At the SevenNet-l3i5+D3(BJ) (machine-learned potential) level, Zr3GeO8 [I-42m] (-1% uniaxial strain along [100]) shows a volume of 11 Å^3/atom. Experiment gives unstrained Zr3GeO8 (I-42m) a volume of 10.91 Å³/atom (diffraction).
According to PBEsol, MgCl$_2$ [Pnnm, no. 58] has a volume of 21 Å^3/atom. In the lab, MgCl2 (P-3m1) shows a volume of 22.68 Å³/atom (diffraction).
At the PBEsol level, NbVO$_4$ [Cmmm, no. 65] shows a near-Fermi-level density of states (DOS, window half-width ≈ 0.2 eV) of 0.564 states/eV per atom, a near-E$_F$ spin polarization of 82.73 % and a largest single-site spin moment (m$_{max}$) of 1.485 μB.
According to PBE, Ir$_2$RuWO$_8$ [Cmmm, no. 65] (+0.5% biaxial strain in the (010) plane) has a unit-cell parameter a of 6.536 angstrom, a b lattice parameter of 6.625 angstrom, a cell parameter along the c axis of 6.219 angstrom, a density of 9.833 g/cm³, a mean nearest-neighbour (NN) spacing of 1.970 angstrom and a minimum first-shell coordination distance d$_{min}$ of Ir of 2.015 angstrom.
According to GW (G0W0@PBE), Hf$_2$PbSrO$_6$ [Amm2, no. 38] (-2.4% uniaxial strain along [010]) has a calculated electronic band gap of 4.5 eV.
According to PBE+D3(BJ), Hf$_3$S$_4$Se$_2$ [P$\bar{3}$m1, no. 164] has a volume of 23 Å^3/atom.
According to LDA, Ba2Hf2P3Br3 [P-6m2] (remark: doubtful: it includes the strain energy of another functional's geometry) has an E$_f$ of -1.3 eV atom⁻¹.
According to LDA, NbSeTe [P$\bar{3}$m1, no. 164] has a volume of 23 Å^3/atom.
According to PBEsol, LiC$_6$ [P6/mmm, no. 191] (+1.5% biaxial strain in the (0001) plane) has an ε$_{zz}$ (z normal to the (0001) plane) of -0.137 %.
At the PBE level, spinel Zr$_3$N$_4$ shows a bulk modulus K of 204 GPa. As measured, Zr3N4 (cubic (c-Zr3N4), I-43d) has a bulk modulus of 219 GPa.
At the PBE level, NbTaN$_2$ [P$\bar{6}$m2, no. 187] (-1% uniaxial strain along [0001]) (remark: doubtful) shows a near-Fermi-level density of states (DOS, window half-width ≈ 0.2 eV) of 0.072 states/eV per atom.
At the PBEsol level, CoBiS$_3$ [P4mm, no. 99] (-2% uniaxial strain along [001]) shows a calculated electronic band gap of 0.0 eV.
According to PBE, SnTi$_2$Sr$_3$O$_9$ [P4/mmm, no. 123] (+2.4% uniaxial strain along [100]) has a cell parameter along the c axis of 11.91 angstrom, a density of 5.301 g/cm³, a mean nearest-neighbour (NN) spacing of 2.140 angstrom, a minimum first-shell coordination distance d$_{min}$ of O of 1.931 angstrom, a longest O–neighbour distance in the first coordination sphere of 2.080 angstrom and a ⟨ε$_⊥$⟩ of -0.533 %.
At the vdW-DF-C09 level, ZnO [P4$_2$/mnm, no. 136] shows a calculated minimum direct band gap of 0.931 eV. Measurements on ZnO (hexagonal, P63mc) find a band gap of 3.35 eV.
At the SCAN level, MoHfN$_2$ [P$\bar{6}$m2, no. 187] (on the lattice of HfZrN2) (remark: doubtful) shows an average Fermi velocity of 3.275 10⁵ m/s.
According to SCAN, SbBN$_2$ [Cmm2, no. 35] has a near-Fermi-level density of states (DOS, window half-width ≈ 0.2 eV) of 0.346 states/eV per atom and an average Fermi velocity of 4.722 10⁵ m/s.
At the PBEsol level, HfCoLa$_2$O$_6$ [P4/mmm, no. 123] shows a near-Fermi-level density of states (DOS, window half-width ≈ 0.2 eV) of 0.179 states/eV per atom and a near-E$_F$ spin polarization of -20.77 %.
According to PBEsol, AgW$_6$ [Fmmm, no. 69] (+1.6% biaxial strain in the (100) plane) has a volume of 16 Å^3/atom.
According to r²SCAN, WPdSr$_2$O$_6$ [Fm$\bar{3}$m, no. 225] (on the lattice of Sr2NiWO6) has a mean nearest-neighbour (NN) spacing of 2.085 angstrom and a mean bond length between the Pd site and its 6 nearest neighbours of 2.061 angstrom.
At the optB88-vdW level, SnMnCu$_2$ [Cmcm, no. 63] (-0.75% biaxial strain in the (100) plane) shows a near-Fermi-level density of states (DOS, window half-width ≈ 0.2 eV) of 0.517 states/eV per atom, a near-E$_F$ spin polarization of -26.35 % and a largest single-site spin moment (m$_{max}$) of 3.360 μB. Experimentally, unstrained SnMnCu2 (Heusler, Fm-3m) has an ordered moment of 4.1 μB (for Mn).
At the PET-MAD-S 1.6+D3(BJ) (machine-learned potential) level, AlGa3TlN5 [No. 160] shows a volume of 12 Å^3/atom.
At the PBE level, Ga$_3$Ge$_2$ [P4/mbm, no. 127] (on the lattice of Al3Ge2) (remark: doubtful) shows a near-Fermi-level density of states (DOS, window half-width ≈ 0.2 eV) of 0.405 states/eV per atom.
At the r2SCAN+D3(BJ) level, GeSc2Te4 [R-3m] shows a calculated electronic band gap of 0.0 eV.
At the PBEsol level, Magnéli phase V$_5$O$_9$ (+2.4% biaxial strain in the (001) plane) shows a calculated electronic band gap of 0.0 eV. Experimentally, unstrained V5O9 (P-1) has a band gap of 0.2 eV.
According to PBE, InMo$_6$Se$_8$ Chevrel phase (+1% biaxial strain in the (0001) plane) has a near-Fermi-level density of states (DOS, window half-width ≈ 0.4 eV) of 0.556 states/eV per atom.
At the rSCAN level, Mg$_3$As$_2$ [Pn$\bar{3}$m, no. 224] (remark: doubtful: it includes the strain energy of another functional's geometry) shows an E$_f$ of -0.6 eV atom⁻¹. In the lab, Mg3As2 (phase not stated) shows a formation enthalpy of -88.8 kcal/mol (298 K).
According to PBEsol, Al$_4$CuIr [Cmmm, no. 65] has a density of 6.083 g/cm³, a mean nearest-neighbour (NN) spacing of 2.529 angstrom, a unit-cell parameter a of 5.433 angstrom, a b lattice parameter of 8.518 angstrom, a cell parameter along the c axis of 4.290 angstrom and a mean bond length between the Ir site and its 10 nearest neighbours of 2.571 angstrom.
According to SCAN, Al$_6$Ni$_5$Pd [C2/m, no. 12] (+1.5% biaxial strain in the (010) plane) has a near-Fermi-level density of states (DOS, window half-width ≈ 0.4 eV) of 0.400 states/eV per atom.
According to PBEsol, BaCaTi2O6 [Fm-3m] (+1.2% biaxial strain in the (001) plane) has an electron effective mass m* of 0.55 m0.
According to PBEsol, SrAl2ZrO6 [P4/mmm] has a volume of 10 Å^3/atom.
At the PET-OMat-S+D3(BJ) (machine-learned potential) level, Al$_2$Ga$_2$BP$_5$ [R3m, no. 160] (-4.5% uniaxial strain along [11-20]) shows a ΔE vs. the undeformed cell of 17.06 meV atom⁻¹ and a tension-positive uniaxial stress of -6.672 GPa.
At the PBE+D3(BJ) level, MoWS$_2$Se$_2$ [P$\bar{6}$m2, no. 187] (+1% biaxial strain in the (0001) plane) shows a unit-cell parameter a of 3.243 angstrom, a cell parameter along the c axis of 12.41 angstrom, a density of 7.373 g/cm³, a mean nearest-neighbour (NN) spacing of 2.474 angstrom, a minimum first-shell coordination distance d$_{min}$ of S of 2.427 angstrom and a longest S–neighbour distance in the first coordination sphere of 2.427 angstrom.